At the HISS level, CaY₂HfAs₄ (space group P2/m) shows a density of states within about 0.4 eV of the Fermi energy of 0.077 states/eV per atom.
According to r²SCAN+rVV10, Nb₆Co₂BiSb (space group Pm) has a density of states within about 0.4 eV of the Fermi energy of 0.708 states/eV per atom and an energy of mixing ΔE_mix (reference states: Nb₃CoBi and Nb₃CoSb, both in space group P21/m) of 2.309 meV/atom.
According to DFT-HSE06, the (11-20) ordered W₀.₂₅Mo₀.₇₅Ru surface (space group P-6m2) (5.5-Å-thick slab) (remark: doubtful: it includes the strain energy of another functional's geometry) has a surface formation energy of 2.90 J m-2.
According to optB88-vdW, the (10-10) Mg₂RuGa surface (space group P6₃/mmc) (14.9-Å-thick slab) has a density of states within about 0.2 eV of the Fermi energy of 0.556 states/eV per atom.
At the DFT-HSE06 level, a neutral Te-on-Sb antisite in a sheet of SnBiSbTe4 (28-atom cell) (remark: doubtful: a hybrid seldom loses a moment, so this one has probably kept a false state from its start) shows a calculated widest band gap in the vicinity of the Fermi level of 0.394 eV, a calculated energy gap between occupied and unoccupied states of 0.000 eV, a cell spin magnetic moment of 0.000 μ_B and a largest atomic spin magnetic moment of 0.000 μ_B.
According to optB88-vdW, In₆GaTe₄Se₃ (space group Cm) has a density of states within about 0.4 eV of the Fermi energy of 0.399 states/eV per atom.
According to PET-OMat-S (machine-learned potential), the (001) surface of Cu2Al (space group I41/amd) (16.7 Å film) has a surface formation energy of 1.43 J m-2.
At the WC level, Sr2HfBiO6 (space group P21/c) (remark: doubtful: a missing or small moment may come from starting with too little spin, or none) shows a density of states within about 0.4 eV of the Fermi energy of 0.216 states/eV per atom.
At the TM level, a neutral F interstitial in Hg3S2F2 (space group I213) (28-atom cell, from the pure elements) (remark: doubtful: it includes the strain energy of another functional's geometry) shows an E_form of -0.45 eV.
At the DFT-r2SCAN level, an Al_Mg⁰ center (next to 11 Al and 1 Mg) in Mg₃Al₁₃ (space group Amm2) (calculated in a cell of 32 atoms) shows an average outward relaxation of the first-neighbor shell around the defect of -0.034 Å and a maximum host-atom displacement of 0.038 Å.
At the DFT-HSE06 level, a P_Te center in Sc₆OsTe₂ (space group P-62m) (1-in-6 replacement) (remark: doubtful: it includes the strain energy of another functional's geometry) shows a substitution energy E_sub of -0.56 eV.
According to DFT-HSE06, a neutral Zn interstitial in MgZnO2 (space group Pmc21) (32-atom cell) has a calculated widest band gap in the vicinity of the Fermi level of 2.076 eV and a calculated energy gap between occupied and unoccupied states of 1.188 eV. Experiment gives Mg0.5Zn0.5O (alloy) a band gap of 4.5 eV (film).
At the Hartree-Fock level, Li₁₇CoO₁₈ (space group Cm) (dopants close together) shows a cell spin magnetic moment of 4 μ_B and a largest atomic spin magnetic moment of 2.008 μ_B.
At the DFT-HSE06 level, YRhPO (space group P4/nmm) (remark: doubtful: it includes the strain energy of another functional's geometry) shows a formation energy of -2.26 eV/atom.
According to DFT-HSE06, AgRh3NiPt4 (space group Fmm2) has a density of states within about 0.4 eV of the Fermi energy of 0.525 states/eV per atom, a near-EF spin polarization of -42.54 % and a largest atomic spin magnetic moment of 1.401 μ_B.
At the DFT-r2SCAN level, an In_Pd center in merenskyite (palladium ditelluride) (1-in-9 replacement) shows a substitution energy E_sub of 0.78 eV.
According to DFT-HSE06, AgMnO₄ (silver permanganate) (space group P2₁/c) has a calculated minimum vertical band gap of 2.083 eV.
According to DFT-r2SCAN, Cu₆InO₈ (space group Fm-3m) has a density of states within about 0.4 eV of the Fermi energy of 0.436 states/eV per atom.
At the DFT-HSE06 level, a neutral Si vacancy (8-fold site) in Nb5Si4 (space group P63/mcm) (36-atom cell) shows a density of states within about 0.4 eV of the Fermi energy of 0.378 states/eV per atom.
At the CHGNet 0.3.0 (machine-learned potential) level, Ta₂VO₆ (space group C2/m) shows a V/N of 13.0 A^3/atom. As measured, Ta2VO6 (P42/mnm) has a volume of 11.05 Å³/atom (diffraction).
At the DFT-PBEsol level, NiPd₃Au₃Al (space group C2/c) (remark: doubtful: the average over energy may be far from the value at the Fermi level itself, and can even change the other way) shows a density of states within about 0.4 eV of the Fermi energy of 0.538 states/eV per atom.
At the r²SCAN+D3(BJ) level, Cs₄RhO₄ (space group I4/m) (remark: not the ground state) shows a magnetization M of 0.33 Bohr magnetons per atom.
At the DFT-PBEsol level, the (11-20) HfTaVC₂ surface (space group R3m) (4.7-Å-thick slab) shows a surface formation energy of 3.27 J m-2.
At the HISS level, Sc₅PSe₄ (space group I4/m) shows a density of states within about 0.4 eV of the Fermi energy of 0.318 states/eV per atom.